DFT results

Compound	Symmetry	System	Theory	Remark	Result	experiment
LuHfB₄	Pmmm	-	PET-OMAD-S (machine-learned potential)	without LO-TO splitting	highest-frequency Γ mode without LO–TO splitting 786 cm^-1	-
SnGe₄	R3m	-	PBEsol	-	bulk modulus K 60 GPa	-
Pt₂Mo	Fd-3m	-	LDA	-	V/N 15.5 Å3/atom	Pt2Mo (Immm): volume 14.77 Å³/atom (diffraction)
CuKCs₂F₆	Fm-3m	-0.8% equibiaxial strain in (111)	WC	-	largest on-site spin moment 1.044 μB; energy relative to the unstrained structure 0.422 meV/atom; avg. in-plane stress (+ = tension) -0.538 GPa	-
Zn₂Cu₆N	P4/mmm	-	r2SCAN	-	density of electronic states g(E) within roughly 0.2 eV on either side of the Fermi level 0.255 states/eV per atom	-
AuRbSeS₂	C2/c	-	PBEsol	-	low-frequency dielectric constant 9.6	-
Sr₂Sb₂O₂S₃	C2/m	+2.4% equibiaxial strain in (001)	HSE06	-	theoretical minimum direct band gap 1.665 eV	unstrained Sr2Sb2O2S3 (P21/c): band gap 2.44 eV (powder, diffuse reflectance)
ScAgNa₂Cl₆	R-3	-	r2SCAN+D3(BJ)-ATM	-	formation energy -1.98 eV/atom	-
Ga3AlN4	P3m1	+2.4% biaxial strain in the (0001) plane	LDA	-	energy relative to the unstrained structure 16.76 meV/atom; avg. in-plane stress (+ = tension) 10.15 GPa	-
VTi₂Ge₂Si₄	C222	-	optPBE-vdW	-	formation energy -0.34 eV/atom	-
CdGa4Sb4Te	R3m	on the lattice of CdGa4Sb4Se	r2SCAN	-	average nearest-neighbour interatomic distance 2.633 Å; avg. NN distance at the Te site (4 neighbors) 2.738 Å	-
AuBaBSe₃	C2/m	pressurized to 6 GPa	DD-RSH-CAM	-	theoretical band gap Eg 1.31 eV	-
Sn₂Si₃	Imm2	-	PBEsol	-	density of electronic states g(E) within roughly 0.2 eV on either side of the Fermi level 0.079 states/eV per atom	-
infinite-layer CuSrO₂	P4/mmm	-	r2SCAN	-	crystal density 5.749 g/cm3; average nearest-neighbour interatomic distance 2.121 Å; unit-cell edge length a 3.916 Å; c-axis lattice parameter 3.450 Å; avg. NN distance at the Cu site (4 neighbors) 1.958 Å	a = 3.93, c = 3.43 Å (tetragonal); CuSrO2 (Cmcm): density 5.32 g/cm³ (single crystal, X-ray density)
NbTi₃CN₃	R3m	-	HSEsol	-	density of electronic states g(E) within roughly 0.2 eV on either side of the Fermi level 0.283 states/eV per atom	-
wurtzite InP	P63mc	-	RPA@r2SCAN	-	formation energy -0.31 eV/atom	InP (F-43m): formation enthalpy -88.7 kJ/mol (298 K)